Simulation summary

- IrRh2 [I41/amd], (001) surface, 17.1 Å film: r²SCAN+SOC calculated E_gap 0.00 eV
- Ti8Zn [I4/mmm, tetragonal], (001) surface, 3.9 Å thick: GGA-PBEsol electronic DOS in a window of about ±0.2 eV centered on the Fermi energy 1.131 states/eV per atom
- MgIrZn, (110) film, about 9 Å thick, with Al for the outermost Mg: r²SCAN calculated E_gap 0.00 eV
- trigonal Te, (0001) surface, 11.9 Å thick: HSEsol calculated E_gap 0.44 eV; vs experiment: bulk Te (P3121): band gap 0.34 eV (crystalline Te)
- tetragonal S2Si [I-42d, tetragonal], Fe-for-Si substitution (FeSi), doped with 12.5% iron: HSE06 lattice parameter a 5.651 Å, unit cell dimension c 8.576 Å, average bond length at the dopant site (4 nearest neighbors) 2.218 Å, volume change per atom 0.980 %
- AgIn3Sb2Te2 [P-4m2, tetragonal], Al-for-In substitution (AlIn) (next to 2 Sb and 2 Te), substitution level 1/12: B3LYP calculated largest energy gap near the Fermi level 0.478 eV, calculated occupied-unoccupied gap 0.478 eV
- Au4Ba3Cu2 [C2/m, monoclinic], (110) surface, 8.5 Å thick: HSE06 electronic DOS in a window of about ±0.2 eV centered on the Fermi energy 0.325 states/eV per atom
- stannite CdCu2GeSe4 [I-42m, tetragonal], Au-for-Cu substitution (AuCu), doped with 25% gold: PBEsol0 (remark: doubtful: differences from other cells or methods may come from unequal k-meshes, smearings or other settings) calculated largest energy gap near the Fermi level 1.169 eV, calculated occupied-unoccupied gap 1.169 eV; vs experiment: CdCu2GeSe4 (I-42m): optical gap 1.2 eV (taken as a direct gap, at 300 K, from a Tauc plot of absorption, on a single crystal)
- ordered MoS0.5Se0.5Te [Pm, monoclinic], neutral antisite S on the Mo sublattice (SMo) (next to 1 S, 1 Se and 4 Te), cell size N_atoms = 36: HSE06 calculated occupied-unoccupied gap 0.446 eV, net spin magnetisation per cell 0.000 μB, largest local spin magnetic moment μ_spin 0.279 μB
- Ru2SiW [P4/mmm, tetragonal], (110) surface, 4.0 Å thick: HSEsol+SOC (remark: doubtful: it includes the strain energy of another functional's geometry) specific surface energy 3.18 J m⁻²
- KScRu2O6 [Imm2]: SevenNet-l3i5 (machine-learned potential) cell volume per atom 11.8 Å³/atom
- Ga4TbTi2 [I4/mmm, tetragonal], (101) surface, 12.6 Å thick: GGA-PBEsol specific surface energy 1.51 J m⁻²
- AsAu3Ba6P2 [Immm, orthorhombic]: r²SCAN mean bond length at the As site for 8-fold coordination 3.454 Å
- ZrNbMn2 [Fm-3m], W substituting for Nb, 1 in 8: r²SCAN+rVV10 electronic DOS in a window of about ±0.4 eV centered on the Fermi energy 0.686 states/eV per atom, spin polarization near the Fermi level -42.70 %, largest local spin magnetic moment μ_spin 0.502 μB
- MgGeO3 [P21/m], sheet, 1 layer: MACE-MPA-0+D3(BJ) (machine-learned potential) ΔE_f -2.27 eV atom⁻¹
- ordered Ta0.5Nb0.5Se4I0.5Cl0.5 [P1, triclinic]: r²SCAN+D3(BJ) mean bond length at the Nb site for 8-fold coordination 2.651 Å
- ordered TaMoS0.5Se3.5 [Pm, monoclinic], Te-for-Se substitution (TeSe) (site 4 of 7), substitution level 1/14: rVV10 electronic DOS in a window of about ±0.4 eV centered on the Fermi energy 0.577 states/eV per atom
- Ir4Ru5 [I4/mmm, tetragonal]: r²SCAN calculated E_gap 0.00 eV
- CaO3Ti [R-3, rhombohedral]: HSE06 lattice parameter a 5.268 Å, unit cell dimension c 15.05 Å, ρ_calc 3.744 g/cm3, average nearest-neighbor distance 1.956 Å, minimum atomic pair distance r_min 1.875 Å; vs experiment: CaO3Ti (Pnma): density 4.05 g/cm³
- PtGaGe [F-43m]: MACE-MPA-0 (machine-learned potential) ΔE_f -0.48 eV atom⁻¹
- Pt4S3Se3Te2 [Cm], sheet, 2 layers: HISS+SOC calculated E_gap 0.27 eV
- SeSnTe [C2/m, monoclinic], (110) surface, 11.4 Å thick: r²SCAN WF 4.80 eV
- InSb2Sn [R-3m, rhombohedral]: r²SCAN electronic DOS in a window of about ±0.4 eV centered on the Fermi energy 0.477 states/eV per atom
- BaMgH4 [Cmcm], Ga substituting for Mg, 1 in 8: revTPSS (remark: doubtful: it includes the strain energy of another functional's geometry) substitution energy 2.74 eV